DFT (LDA) gives Mn3Si (P63/mmc, #194) (remark: not the ground state; doubtful) a cell volume per atom of 10.3 Å³/atom. In the lab, Mn3Si (Fm-3m) shows a volume of 11.67 Å³/atom (diffraction).